Calculated properties

At the PBEsol level, tetragonal Ta-Ag compound TaAg3 (No. 139) (lattice parameters set to TaPd3 values) shows a K0 of 272 GPa. At the PBEsol level, rhombohedral Sc-Fe-Co compound Sc2FeCo3 (No. 166) shows a K0 of 113 GPa. According to vdW-DF-C09, spinel Li2MoO4 has a K0 of 73 GPa. According to PET-OMat-S (machine-learned potential), tetragonal Mg-Hf-Mn compound Mg2Hf2Mn (No. 139) has a K0 of 69 GPa. At the SevenNet-0 (machine-learned potential) level, tetragonal Mo-Ru-Co compound Mo4Ru3Co (No. 139) shows a K0 of 253 GPa. At the r2SCAN level, cubic sodium phosphide Na3P (No. 221) shows a K0 of 14 GPa. When Na3P (hexagonal Na3As-type, P63/mmc) is measured, the bulk modulus is 26.5 GPa (powder, 300 K, XRD pressure-volume data). According to PBEsol, tetragonal barium zirconium nitride Ba2Zr2N5 (No. 123) has a K0 of 110 GPa. According to PET-OMat-S (machine-learned potential), tetragonal Cu2MnGeS4 (No. 121) has a K0 of 73 GPa. According to PBEsol, monoclinic CsGdSeS (No. 10) has a K0 of 40 GPa. According to r2SCAN, tetragonal Ta-W-Ir compound Ta2W2Ir (No. 139) has a K0 of 282 GPa. According to EAM (force field), monoclinic Co-Au-Ni compound Co3AuNi4 (No. 8) has a K0 of 165 GPa. According to r2SCAN, orthorhombic zirconium hafnium sulfide ZrHf2S (No. 63) has a K0 of 131 GPa.